PBE predicts that CsZn2F5 (space group Cc) has a magnetization M of 0.00 μB/atom.
r2SCAN+rVV10 gives UO2Br (space group Cmcm) a theoretical density of 7.00 g cm⁻³, an energy above the convex hull of competing phases of -50 meV atom⁻¹ and a cohesive energy E_c of 6.24 eV/atom.
DD-RSH-CAM with spin-orbit coupling gives Pb2ZnF6 (space group Fmm2) a calculated electronic band gap of 7.78 eV.
r2SCAN gives Gd4Ag15In5 (space group Cm) an E_form of -0.22 eV/atom.
r2SCAN+rVV10 predicts that CsTlTe2 (space group I4/mcm) has a theoretical density of 6.24 g cm⁻³ and a cohesive energy E_c of 2.73 eV/atom.
r2SCAN+U, with Eu²⁺ and U = 5 eV predicts that monoclinic EuI2 has a bottom of the unoccupied 4f states (r2SCAN+U) of 10.0 eV and an uppermost filled 4f level position calculated with r2SCAN + Hubbard U of -0.3 eV.
PBE force theorem, Monte Carlo predicts that L12 MnNi3 (transition: Curie) has a T_C (magnetic force theorem) of 931 K. As measured, it has a Curie temperature of 750 K (L1_2).
PBE predicts that K2Cr2S5 (space group Fdd2) has a theoretical density of 2.23 g cm⁻³, an energy above the convex hull of competing phases of 135 meV atom⁻¹ and a cohesive energy E_c of 3.55 eV/atom.
HSE06 with spin-orbit coupling gives Ca2NI (space group P63/mmc) an energy gap E_g from the HSE06 hybrid functional with spin–orbit interaction of 3.22 eV, a VBM spin splitting (HSE06) of 0.000 meV, a Rashba parameter at the valence band maximum (HSE06) of 0.00 eV Å, a HSE06 spin-splitting energy ΔE at the CBM of 0.000 meV, a Rashba spin-orbit coupling parameter at the bottom of the conduction band in HSE06 of 0.00 eV Å and a valley splitting at the valence band maximum (HSE06) of 0.000 meV.
r2SCAN gives TiAu (space group P4/nmm) (without spin polarization) a theoretical density of 12.01 g cm⁻³, a cohesive energy E_c of 4.41 eV/atom and a DOS at E_F of 1.35 per eV per atom.
r2SCAN0 gives SrBeF4 (space group I4_1/a) a volume per atom of 12.1 A^3/atom.
r2SCAN gives TiMn2AlC2 (space group P6_3/mmc) a theoretical density of 5.28 g cm⁻³, an energy above the convex hull of competing phases of 7 meV atom⁻¹, a cohesive energy E_c of 5.45 eV/atom and a DOS at E_F of 0.42 per eV per atom.
r2SCAN predicts that SiO2 (space group I-42d) has an E_form of -3.00 eV/atom. Experimentally, SiO2 (tridymite) has a formation enthalpy of -217.1 kcal/mol.
r2SCAN+rVV10 predicts that K2Be5C3N8 (space group P1) has an E_form of -0.79 eV/atom.
r2SCAN0 predicts that RbNaZrF6 (space group F-43m) has a magnetization M of 0.00 μB/atom.
r2SCAN gives MoOsH (space group Pmma) a magnetization M of 0.00 μB/atom.
r2SCAN predicts that NaMoF4 (space group P-1) has a magnetization M of 0.00 μB/atom.
r2SCAN+U gives V2O3F (space group Amm2) a volume per atom of 10.5 A^3/atom.
r2SCAN predicts that TaAs2 (space group C2/m) has a volume per atom of 18.1 A^3/atom.
HSE06 gives NaInTe2 (space group I4/mcm) a calculated E_g^dir of 1.55 eV.
r2SCAN+rVV10 predicts that CaPdF6 (space group R-3) has a volume per atom of 13.6 A^3/atom. As measured, CaPdF6 (R-3) has a volume of 14.18 Å³/atom (diffraction).
HSE06 predicts that Li5CuF6 (space group C2/m) has an E_form of -2.69 eV/atom.
r2SCAN+rVV10 predicts that K2NiSiSe4 (space group P1) has a theoretical density of 3.77 g cm⁻³, an energy above the convex hull of competing phases of 134 meV atom⁻¹ and a cohesive energy E_c of 3.60 eV/atom.
r2SCAN+U gives NaNiMoF6 (space group P4_2nm) an E_form of -2.69 eV/atom.
r2SCAN predicts that NiS2 (space group R-3m) has a largest local moment of 1.21 Bohr magnetons, a saturation magnetic polarisation J_s of 0.00 T, a modulus of the electron spin polarization P(E_F) of 0.0 % and a magnetic energy difference ΔE = E_other − E_FM (lowest-energy other order) of -176.6 meV per magnetic atom. Measurements on NiS2 (Pa-3) find an ordered moment of 1.17 μB (for Ni).
r2SCAN+rVV10 predicts that TlCl (space group Pm-3m) has a compression modulus of 32 GPa. Experiment gives TlCl (Pm-3m) a bulk modulus of 23.63 GPa (CsCl type, single crystal, 298 K, adiabatic, ultrasonic pulse).
r2SCAN predicts that LiMn2Ge (space group P4/mmm) has a magnetization M of 0.00 μB/atom.
HSEsol predicts that CsLuSn2Se6 (space group P1) has a volume per atom of 32.9 A^3/atom.
r2SCAN gives Pb2TcO4 (space group P4_2/mbc) a calculated electronic band gap of 0.83 eV.
PBE0 gives alpha-NaMnO2 (space group C2/m) a largest local moment of 3.29 Bohr magnetons, a saturation magnetic polarisation J_s of 0.00 T and a magnetic energy difference ΔE = E_other − E_FM (lowest-energy other order) of -54 meV per magnetic atom. Measurements on it find an ordered moment of 2.92 μB (for Mn, neutron powder diffraction).
r2SCAN predicts that Mg2Ta7H11 (space group Cm) has an E_form of -0.20 eV/atom.
r2SCAN gives CaEuSi2N4 (space group I-4) a largest local moment of 6.70 Bohr magnetons, a saturation magnetic polarisation J_s of 0.82 T and a magnetic energy difference ΔE = E_other − E_FM (lowest-energy other order) of 4 meV per magnetic atom.